DFT results

PBEsol predicts that Ti2SrBaO6 (P4/mmm, #123) has a unit-cell parameter a of 3.935 Å, a unit-cell edge length c of 7.866 Å, a mass per unit volume of 5.682 g/cc, an average nearest-neighbor distance ⟨dNN⟩ of 2.119 Å, a minimum first-shell distance around Ti of 1.933 Å and a maximum distance from Ti to its first-shell neighbors of 2.000 Å.
r2SCAN predicts that SnGeSi2O8 (C2/m, #12) has a theoretical bandgap energy of 3.45 eV.
r2SCAN gives CdO (Fm-3m) a volume per atom of 13.2 Å³ per atom. As measured, CdO (Fm-3m) has a volume of 12.95 Å³/atom (diffraction).
PBEsol gives B4NPSb2 (R3m, #160) a density of states within about 0.2 eV of the Fermi energy of 0.133 states/eV per atom.
PBE gives Cd3Pb3S2Se4 (P4mm, #99) a volume per atom of 26.2 Å³ per atom.
PBE predicts that InLiSeTe (I212121, #24) has a maximum distance from Li to its first-shell neighbors of 2.773 Å.
PBE gives ZrGe3O8 (P2/m) a volume per atom of 10.8 Å³ per atom.
PBE+D3(BJ) predicts that InF3 (R-3c, #167) (remark: doubtful) has a harmonic mean of the directional hole effective masses of 3.086 m_0.
PBEsol gives Be (P63/mmc, #194) (-0.8% biaxial strain in the (0001) plane) a lowest zone-centre optic mode frequency (negative when imaginary) of 474.1 cm⁻¹.
PBE predicts that HfSn3O8 (Cmmm) has a volume per atom of 12.7 Å³ per atom.
mBJ gives NbPb2AlO6 (Pmm2, #25) (on the lattice of ScPb2NbO6) (remark: doubtful) an effective mass of electrons of 1.61 m_0.
MACE-MPA-0 (machine-learned potential) predicts that 4H-Ag (P63/mmc, #194) has a volume per atom of 18.0 Å³ per atom. When Ag (P63/mmc) is measured, the volume is 18.04 Å³/atom (diffraction).
LDA predicts that MgS (P63mc, #186) has an effective mass of electrons of 0.24 m_0.
PBEsol predicts that Zn3MgS4 (P3m1, #156) (+2% biaxial strain in the (0001) plane) has a volume per atom of 20.6 Å³ per atom.
LDA gives FeSr3N3 (P63/m, #176) (on the lattice of Ba3FeN3) a magnetic moment per atom of 0.00 μ_B/atom.
r2SCAN predicts that Sn2MgO5 (Cmcm, #63) has an effective mass of electrons of 0.29 m_0.
PBEsol predicts that InBNP (P3m1) has an E_f of -0.20 eV/atom.
PBEsol gives NiIrRu2 (Pmm2, #25) (+1.5% uniaxial strain along [100]) a volume per atom of 13.0 Å³ per atom.
PBEsol gives Zr3Sr2BaO9 (P-3m1, #164) (on the lattice of BaSr2Ti3O9) an average nearest-neighbor distance ⟨dNN⟩ of 2.112 Å and a mean distance d_avg of the 6 nearest atoms from the Zr site of 1.959 Å.
r2SCAN predicts that Pd2LaGe2 (I4/mmm, #139) (+2% uniaxial strain along [100]) has a unit-cell edge length c of 10.03 Å, a mass per unit volume of 8.409 g/cc, an average nearest-neighbor distance ⟨dNN⟩ of 2.679 Å, a minimum first-shell distance around La of 3.313 Å, a maximum distance from La to its first-shell neighbors of 3.375 Å and a mean transverse strain ε_trans of -0.574 %. When unstrained Pd2LaGe2 (CeAl2Ga2 type, I4/mmm) is measured, a = 4.338, c = 10.063 Å.
PET-OMat-S (machine-learned potential) gives LuScNi4O8 (C2/m) (remark: without LO-TO splitting) a highest Γ-point phonon frequency of 623 cm⁻¹.
rev-vdW-DF2 gives SbB2N3 (P-6m2, #187) a mass per unit volume of 4.936 g/cc, an average nearest-neighbor distance ⟨dNN⟩ of 1.755 Å, a unit-cell parameter a of 3.193 Å, a unit-cell edge length c of 14.13 Å and a mean distance d_avg of the 3 nearest atoms from the Sb site of 1.843 Å.
PET-OMat-S (machine-learned potential) predicts that InScN2 (Cm, #8) has a Hill shear modulus of 101.1 GPa, a Young's modulus (Voigt–Reuss–Hill average) of 254.8 GPa, a ν_VRH of 0.260, a vL (polycrystal) of 7.010 km s⁻¹, an aggregate shear-wave velocity VS of 3.992 km s⁻¹ and a ΘD (elastic) of 572.5 K.
PET-OMat-S (machine-learned potential) predicts that TiBaS3 (P63/mmc, #194) has a volume per atom of 23.4 Å³ per atom. Experimentally, TiBaS3 (P63/mmc) has a volume of 22.92 Å³/atom (diffraction).